Calculated properties

Task: estimate the DFT (PBEsol) result for GdOCl (space group P4/nmm) (uniaxial strain ε = +1.5% along [001]).
Answer: theoretical electronic band gap 3.0 eV

Q: What does HSE06 hybrid DFT give for Mg3AuAg2 (space group P4/mmm)?
A: The theoretical electronic band gap is 0.0 eV.

Task: estimate the r2SCAN meta-GGA result for Mo2Co3Ag2 (space group R3m).
Answer: theoretical electronic band gap 0.0 eV

Task: estimate the BEEF-vdW result for α-In2Te3.
Answer: theoretical electronic band gap 0.0 eV
Measurements on In2Te3 (defect zincblende, F-43m) find a band gap of 1.12 eV.

Q: What does vdW-DF-cx give for RhPt8 (space group I4/mmm)?
A: The theoretical electronic band gap is 0.0 eV.

Task: estimate the HSE06+D3(BJ) result for SnP (space group P-3m1).
Answer: theoretical electronic band gap 0.0 eV

Q: What does HSE06 hybrid DFT give for ordered In0.75Ga0.25As (space group I4/mmm) (+1.6% equibiaxial strain in (001))?
A: The theoretical electronic band gap is 0.0 eV.
When unstrained In0.75Ga0.25As (alloy, F-43m) is measured, the band gap is 0.57 eV (13 K, photoluminescence).

Q: What does HSEsol give for gamma-SeO2 (space group Pmc21) (-2% equibiaxial strain in (001))?
A: The theoretical electronic band gap is 5.1 eV.